Computed values

Rh7 Sn3 in C2/m, -1.5% [010] uniaxial strain | r2SCAN meta-GGA | distance from tin to the furthest atom in its first coordination sphere: 3.180 Å | mean transverse normal strain: 0.569 %
Al2 W1 Zr2 in P4/mbm | vdW-DF3-opt1 | DOS near E$_F$ (about ±0.2 eV): 0.643 states/eV per atom
cubic Laves phase PuNi$_2$ | rMS-RPBEl (remark: doubtful: the average over energy may be far from the value at the Fermi level itself, and can even change the other way) | DOS near E$_F$ (about ±0.2 eV): 2.230 states/eV per atom
Mn6Bi2P in P-62m | DFT-LDA | DOS near E$_F$ (about ±0.2 eV): 1.133 states/eV per atom | spin polarization P close to the Fermi level: -43.68 % | maximum local spin moment: 3.209 μB
Hf1 K2 Se4 Sn1 in Imma | DFT (PBEsol) | atomic volume: 27.1 Å3/atom
CoSi$_2$ (cobalt disilicide) in Pnnm | GFN1-xTB (tight binding) | relative energy E$_{rel}$ (reference: I4/mcm structure): -32.39 meV/atom
As1 Bi1 Co2 S2 in P2$_1$ | PBEsol+U | hole effective mass m$_h$* harmonically averaged over directions: 0.320 m_e
Mn1 Pb4 Se2 Te3 in I4mm | HSE06 hybrid DFT (remark: not the ground state) | computed band gap E$_g$: 0.83 eV
CuAl2O4 in Fd-3m | HSE12 (remark: doubtful: the run may have ended in a false, metastable or unconverged electronic or spin state) | maximum local spin moment: 0.660 μB
Ag1 Au2 In1 Pd1 in P3m1 | DFT (PBEsol) | ρ$_{calc}$: 12.68 g cm⁻³ | mean nearest-neighbor separation: 2.704 Å | a-axis lattice constant: 4.443 Å | unit-cell parameter c: 5.539 Å | avg. NN distance at the Ag site (6 neighbors): 2.699 Å
Fe1 Ru5 Si4 in P4/mmm | HSE06 hybrid DFT (remark: not the ground state; doubtful) | DOS near E$_F$ (about ±0.2 eV): 0.166 states/eV per atom
Sb3 Te4 in R$\bar{3}$m | r2SCAN+D3(BJ) | ρ$_{calc}$: 6.510 g cm⁻³ | mean nearest-neighbor separation: 3.049 Å | a-axis lattice constant: 4.439 Å | unit-cell parameter c: 39.27 Å | mean radius of the first coordination shell around the tellurium site: 3.105 Å
ThCr2Si2-type BaPd$_2$As$_2$ in I4/mmm, 3 GPa | r2SCAN meta-GGA | computed band gap E$_g$: 0.00 eV; vs experiment: BaPd2As2 (I4/mmm) at ambient pressure: band gap 0 eV (a metal, no gap)
Cl6 Ge1 Mn2 in C2/m, parallel spin configuration | OFR2 | magnetic moment per atom: 1.11 μ_B/atom
Br2 Fe1 H4 O2 in C2/m, udud magnetic order | WC | magnetic moment per atom: 0.00 μ_B/atom
WNi4Al in F-43m, on the lattice of WMn4Al | HSE03 (remark: doubtful) | maximum local spin moment: 1.870 μB
Ag1 H6 Ir1 Li2 in P$\bar{3}$m1, +1% equibiaxial strain in (0001), other strain components zero | TASK | computed direct band gap: 3.814 eV
CaO in Pm-3m, at 2 GPa | r2SCAN meta-GGA | atomic volume: 12.1 Å3/atom; vs experiment: CaO (Fm-3m) at ambient pressure: volume 13.92 Å³/atom (298 K, diffraction)
Hg4 Mg1 Se1 Te4 in Imm2 | DFT-LDA (remark: doubtful: it includes the strain energy of another functional's geometry) | heat of formation: -0.30 eV/atom
O1 Se1 Zn2 in P$\bar{4}$m2 | DFT-LDA | Θ$_D$ (elastic): 289.5 K
Fe1 Mn1 in Cmmm | r2SCAN meta-GGA | DOS near E$_F$ (about ±0.2 eV): 0.717 states/eV per atom | spin polarization P close to the Fermi level: -51.80 % | maximum local spin moment: 3.699 μB
Au1 Cu2 Ga1 Te4 in Amm2 | r2SCAN+SOC (remark: doubtful: it includes the strain energy of another functional's geometry) | ΔE relative to the I$\bar{4}$2m configuration: -7.035 meV/atom
Au3 In2 Ni1 Sn3 in P3m1 | HSE06 hybrid DFT | computed band gap E$_g$: 0.00 eV
Co1 Fe1 Ru4 Sc6 in P4/mmm | DFT (PBEsol) | DOS near E$_F$ (about ±0.4 eV): 0.865 states/eV per atom | spin polarization P close to the Fermi level: -21.79 % | maximum local spin moment: 1.737 μB